| Crystal | Space group | Theory | Remark | Highest-frequency Γ mode without LO–TO splitting [cm^-1] | measured |
|---|---|---|---|---|---|
| hcp zinc metal | - | AM05 | without LO-TO splitting | 148 | highest zone-centre phonon = 4.57 THz (hcp, 80 K, Γ3+ mode) |
| perovskite potassium trifluorocobaltate(II) | - | PBEsol, harmonic, on the crystal relaxed again in that | without LO-TO splitting | 424 | highest zone-centre phonon = 422.9 cm⁻¹ (infrared reflectivity fit) |
| pyrochlore yttrium dititanate | Fd-3m | revTPSS | without LO-TO splitting | 767 | - |
| B2 thallium monochloride | - | rev-vdW-DF2 | without LO-TO splitting | 56 | zone-centre TO phonon = 63 cm⁻¹ (infrared reflectivity oscillator fit) |
| monoclinic K3GdF6 | P21/c | r2SCAN+D4 | without LO-TO splitting | 461 | - |
| spinel zinc cobaltite | - | r2SCAN+D4 | without LO-TO splitting | 730 | ZnCo2O4 (spinel, Fd-3m): highest zone-centre phonon = 686.31 cm⁻¹ (A1g, highest Raman mode, cation-disordered electrodeposited film, Raman spectroscopy) |
| RbCoF3 | Pm-3m | GGA-PBE | without LO-TO splitting | 326 | highest zone-centre phonon = 372.6 cm⁻¹ (infrared reflectivity fit) |
| rock salt baria | - | optB86b-vdW | without LO-TO splitting | 103 | highest zone-centre phonon = 146 cm⁻¹ (infrared TO mode) |
| scheelite-type barium molybdate(VI) | - | LAK | without LO-TO splitting | 899 | highest zone-centre phonon = 892 cm⁻¹ (spontaneous Raman) |
| tetragonal strontium molybdate(VI) | - | PBE0 | without LO-TO splitting | 934 | highest zone-centre phonon = 886 cm⁻¹ (powder, FT-Raman) |
| cubic columbium carbide | - | BLYP | without LO-TO splitting | 473 | zone-centre TO phonon = 17 THz (zone-centre optical mode, TO and LO not distinguished) |
| trigonal PtSe2 (platinum(IV) selenide) | P-3m1 | HSE | it relaxed far from the starting structure; without LO-TO splitting | 243 | - |
| monoclinic FePS3 (iron thiophosphate) | C2/m | revPBE+D3 | D3 may have made this false; without LO-TO splitting | 566 | highest zone-centre phonon = 580 cm⁻¹ (at room temperature, by Raman scattering, on a single crystal) |
| zinc gallium oxide spinel | - | AM05 | without LO-TO splitting | 679 | highest zone-centre phonon = 714 cm⁻¹ (Raman) |
| magnesium aluminium oxide spinel | - | LDA | without LO-TO splitting | 761 | highest zone-centre phonon = 768 cm⁻¹ (cubic spinel, single crystal, confocal Raman) |
| monoclinic Na2Ti3O7 (disodium trititanate) | P21/m | AM05 | without LO-TO splitting | 885 | - |